Calculated properties

C₂SiTa (P6₃mc) / DFT-PBEsol / volume 12.2 Å³ per atom
NbMo (Cmmm) / DFT (LDA) / volume 16.0 Å³ per atom
CdAl2SnO6 (P-3m1) / MACE-MPA-0+D3(BJ) (machine-learned potential) / volume 11.6 Å³ per atom
Hf₂N₆TiZr₃ (Cm), ε_biax = +1% in the (001) plane / DFT-PBEsol / largest N–ligand distance in the first coordination shell 2.314 Å / lattice strain Δd/d_0 of the (001) planes -0.611 %
rock salt aluminium antimonide (Fm3̄m) / PET-OMAD-S (machine-learned potential) / volume 23.0 Å³ per atom; vs measured: AlSb (F-43m): volume = 28.86 Å³/atom (diffraction)
RuCo3Si8 (C2/m), at 10 GPa / DFT-PBE / volume 12.8 Å³ per atom
IrCoGeSi (P21), +3% biaxial strain in the (001) plane / DFT-PBE / largest Si–ligand distance in the first coordination shell 3.114 Å / lattice strain Δd/d_0 of the (001) planes -2.963 %
molybdenum(IV) sulfide (P3̄m1), lattice parameters set to MoSe₂ values / rev-vdW-DF2 / D(E) averaged from about 0.2 eV below to about 0.2 eV above E_F 0.435 states/eV per atom
B2 caesium iodide, ε_biax = -1.2% in the (110) plane / GW (G0W0@LDA) / calculated E_g (direct) 5.591 eV; vs measured: unstrained CsI (Pm-3m): band gap = 6.2 eV
GaO₃Sc (R32) / DFT-PBEsol / G_VRH 84.00 GPa / polycrystalline Young's modulus (Hill) 221.3 GPa / stiffness matrix element C11 339.7 GPa / stiffness matrix element C12 163.1 GPa / stiffness matrix element C13 132.8 GPa
CdO₄Zn₃ (I4̄2m) / TPSS / hole conductivity effective mass (directional harmonic mean) 0.203 m_e
Cu3Au-type TiZn₃ / DFT-PBE / volume 15.1 Å³ per atom; vs measured: volume = 15.20 Å³/atom (diffraction)
MgCd2Zn5Se8 (P3m1) / SevenNet-0 (machine-learned potential) / stiffness matrix element C44 14.35 GPa
CdK₂P₂Zn (P6̄m2) / DFT-PBEsol (remark: doubtful: the gap is so narrow that the bands may be inverted) / CBM effective mass 0.07 m_e
O₆PbSn₂Sr (P6̄m2), pressure: 3 GPa / HSE06@PBE / calculated E_g (direct) 4.206 eV
CaFeAlO4 (Ccc2) / PBE+U / volume 15.1 Å³ per atom